First-principles data

NiTaO4 [I41md] by r2SCAN+U → m(Ni) 1.17 μB
Cs8In2O7 [P21/c] by r2SCAN+rVV10 → density of states effective mass for electrons 0.38 m_0, Nc at 300 K 5.9e+18 per cm³, splitting between the lowest and second-lowest conduction bands 0.40 eV, hole eff. mass 9.7 m_0, density of states effective mass of holes 10 m_0, Nv at 300 K 8.5e+20 per cm³
Sr2RhPt3In4 [P-4m2] by r2SCAN meta-GGA → shortest Pt–In distance 2.66 angstrom, shortest Rh–In distance 2.66 angstrom, shortest Sr–In distance 3.46 angstrom
Ag2ZrIn [P4mm] by r2SCAN meta-GGA → Re(ε) at 633 nm 1.7, imaginary relative permittivity (2nk) at 633 nm 13
Y3GaTe6 [Cmc21] by r2SCAN+rVV10 → elastic modulus c11 93.6 GPa, elastic modulus c12 28.3 GPa, elastic modulus c13 27.2 GPa, elastic modulus c22 78.6 GPa, elastic modulus c23 20.7 GPa, elastic modulus c33 86.3 GPa
Y3CuGeSe7 [P63] by r2SCAN meta-GGA → energy spacing of the two uppermost valence bands 0.00 eV
zinc aluminum telluride [I-4] by r2SCAN+rVV10 → formation enthalpy -0.6 eV atom⁻¹
Ti4NbC4 [I4/m] by r2SCAN meta-GGA → 3d orbital population per Ti atom (occupied states) 2.7, mean energy of the filled titanium 3d states measured from the Fermi level -2.85 eV, 4d orbital population per Nb atom (occupied states) 4.0, 2p orbital population per C atom (occupied states) 3.3, mean energy of the filled carbon 2p states measured from the Fermi level -3.40 eV
C12H12N4 [P21/c] by r2SCAN+rVV10 → b-axis electron effective mass 2.3 m_0, effective electron mass in the c direction 2.4 m_0
ScPt5Ge [P4/mmm] by r2SCAN meta-GGA → mean imaginary part of the interband dielectric function from 800 to 2500 nm 16
Y4RuCu2Zn [R-3m] by r2SCAN meta-GGA → N_4d(EF) of Y in states/(eV·Y atom) 0.77, N_4d(EF) of Ru in states/(eV·Ru atom) 0.43, N_3d(EF) of Cu in states/(eV·Cu atom) 0.14, N_3d(EF) of Zn in states/(eV·Zn atom) 0.014
Rb2SrPuO4 [P2/m] by r2SCAN meta-GGA → density of states effective mass for electrons 5.3 m_0, Nc at 300 K 3e+20 per cm³, spacing of the two lowest conduction bands in the spin channel of the CBM 0.04 eV, hole eff. mass 17 m_0, density of states effective mass of holes 12 m_0, Nv at 300 K 1e+21 per cm³
Ca2Ag4Ga5 [Immm] by r2SCAN meta-GGA → 4d orbital population per Ag atom (occupied states) 9.8, mean energy of the filled silver 4d states measured from the Fermi level -5.45 eV, 4s orbital population per Ga atom (occupied states) 1.3, mean energy of the filled gallium 4s states measured from the Fermi level -6.49 eV, 4p orbital population per Ga atom (occupied states) 2.6, mean energy of the filled gallium 4p states measured from the Fermi level -2.99 eV
VGa2Al [I-4m2] by r2SCAN meta-GGA → 3p orbital population per Al atom (occupied states) 2.1, mean energy of the filled aluminum 3p states measured from the Fermi level -4.60 eV
Mg2PdZn5 [I4/mmm] by r2SCAN meta-GGA → DOS at EF 0.29 per eV per atom
Sr2Pt3AuGa4 [P-4m2] by r2SCAN meta-GGA → ε″ (interband, 3 eV) 5.8, ε″ (interband, 5 eV) 4.7
Zn8Ga2Al [C2/m] by r2SCAN meta-GGA → bare conduction-electron plasma energy Ep 8.10 eV, minimum Drude plasma frequency over polarization directions 6.65 eV, energy of the lowest-lying plasmon 13.18 eV, plasmonic FOM (−Re ε/Im ε) at 633 nm 0.76, solar-weighted absorptance of an optically thick sample 20 %, visible light transmittance of a 10 nm film 10 %
ordered Sr0.5Ca0.5Si2 [P-3m1] by r2SCAN meta-GGA → bare conduction-electron plasma energy Ep 2.98 eV, minimum Drude plasma frequency over polarization directions 2.42 eV, energy of the lowest-lying plasmon 13.98 eV, interband threshold energy Eib 0.60 eV, solar-weighted absorptance of an optically thick sample 60 %, visible light transmittance of a 10 nm film 29 %
Sr2NiRh3 [R-3m] by r2SCAN meta-GGA → formation enthalpy -0.2 eV atom⁻¹
Chevrel phase HoMo6S8 by r2SCAN meta-GGA → reflectance at a wavelength of 450 nm 39 %, reflectance at a wavelength of 550 nm 46 %, reflectance at a wavelength of 633 nm 46 %, reflectance at a wavelength of 650 nm 45 %
CsNaAgCl3 [P21/m] by HSE06 hybrid DFT → theoretical band gap Eg 4.2 eV
Ti3MoIr [Cmcm], 193Ir Mössbauer spectrum by r2SCAN meta-GGA → isomer shift at Ir nuclei with respect to a metallic Ir absorber 1.72 mm/s
Ba2B2O5 [P21/c] by r2SCAN meta-GGA → shear modulus 21.4 GPa, E-modulus 57.9 GPa, negative ratio of transverse to axial strain 0.35, density ρ 4.38 g/cm^3, hydrostatic bulk modulus 61.0 GPa, universal anisotropy index A^U 1.3
Ta4CoB [P4/mcc] by r2SCAN meta-GGA → DOS at EF with SOC 0.61 per eV per atom, cohesion energy calculated with SO coupling 7.16 eV atom⁻¹
HfNbMn2 [P4/mmm] by r2SCAN meta-GGA → mean net atomic charge of Hf from Bader analysis 0.89 e, mean net atomic charge of Nb from Bader analysis -0.07 e, mean net atomic charge of Mn from Bader analysis -0.41 e
monoclinic GaAlO3 [C2/m] by GW (G0W0@r2SCAN) → theoretical band gap Eg 6.2 eV [experiment: GaAlO3 (alloy, R-3c): band gap 6.45 eV (film, XPS energy-loss onset)]
LaPt2 [P6/mmm] by r2SCAN meta-GGA → bare conduction-electron plasma energy Ep 3.86 eV, minimum Drude plasma frequency over polarization directions 3.53 eV, energy of the lowest-lying plasmon 8.58 eV, solar-weighted absorptance of an optically thick sample 51 %, visible light transmittance of a 10 nm film 17 %, spectral extent of optical hyperbolicity 0.00 eV
Y3AgAl2 [P4/mmm] by r2SCAN meta-GGA → net spin moment 0.0 Bohr magnetons per atom
NaZr2F8 [C2/m] by r2SCAN meta-GGA → 4d orbital population per Zr atom (occupied states) 1.7, mean energy of the filled zirconium 4d states measured from the Fermi level -7.17 eV, 2p orbital population per F atom (occupied states) 5.6, mean energy of the filled fluorine 2p states measured from the Fermi level -8.05 eV
MnTeF2 [R-3m] by r2SCAN+U+rVV10 → volume per atom 21 Å3/atom
K4ZrO4 [P-1] by r2SCAN shifted to the HSE06 gap → direct absorption edge (α = 1 μm⁻¹) 4.85 eV, theoretical offset of the absorption onset above the band gap 0.44 eV, direct absorption edge (α = 10 μm⁻¹) 5.89 eV, direct contribution to the absorption coefficient at 589 nm 0.00 per μm, limiting efficiency of a 0.5-micrometre-thick solar cell based on the direct absorption spectrum 0.0 %
KRhF6 [R-3] by r2SCAN meta-GGA → volume per atom 14 Å3/atom